Computed values

| Crystal | Space group | Method | Volume [Å³/atom] | experimental value |
|---|---|---|---|---|
| wurtzite CdTe | P6₃mc | DFT-r2SCAN | 35.0 | CdTe (F-43m): volume 34.01 Å³/atom (diffraction) |